Mg3Pt7 [C2/m] was studied in r²SCAN+D3(BJ), where its average volume per atom equals 15.0 Å³/atom.
orthorhombic Cu₂SiS₃ [Fdd2] was studied in HSE06, where its average volume per atom equals 17.8 Å³/atom.
Within r²SCAN+rVV10, trigonal MgCdZn₂Te₄ [P3m1] is found to have an average volume per atom of 31.0 Å³/atom.
VRu2Ga [P42/mmc] was studied in r2SCAN, where its average volume per atom equals 13.4 Å³/atom.
monoclinic Ta₃Fe₃Co₅Sn [Cm] was studied in PBEsol, where its average volume per atom equals 12.5 Å³/atom.
rhombohedral NaYTl₂Cl₆ [R3̄] was studied in r2SCAN, where its average volume per atom equals 29.2 Å³/atom.
cubic zirconium disulfide [Fd3̄m] was studied in HSE06, where its average volume per atom equals 23.7 Å³/atom.
tetragonal MgLa₂Ir₃Ga₄ [P4̄m2] was studied in PET-OMAD-S (machine-learned potential), where its average volume per atom equals 19.1 Å³/atom.
Within LDA, IrPdNi2Si2 [P4mm] is found to have an average volume per atom of 12.0 Å³/atom.
tetragonal Zr₂Ag₂Si₃Ge [P4̄m2] was studied in PET-OMAD-S (machine-learned potential), where its average volume per atom equals 16.8 Å³/atom.
Within PET-MAD-S 1.6 (machine-learned potential), orthorhombic VMo₃ [Immm] is found to have an average volume per atom of 15.1 Å³/atom.
Within PET-OMat-S (machine-learned potential), Ir2Pt2Ni3 [C2/m] is found to have an average volume per atom of 13.4 Å³/atom.
tetragonal MgRh₄Zn₂Ge [P4/mmm] was studied in PBEsol, where its average volume per atom equals 13.5 Å³/atom.
Within r²SCAN+rVV10, orthorhombic YCoGe₂ [Cmcm] is found to have an average volume per atom of 17.3 Å³/atom.
ErCo2Si2 [I4/mmm] was studied in PBEsol, where its average volume per atom equals 14.1 Å³/atom. In the lab, it shows a volume of 14.56 Å³/atom (295 K, diffraction).
Within PBEsol, hexagonal Sc₃RhPd₂Ga₃ [P6̄2m] is found to have an average volume per atom of 16.6 Å³/atom.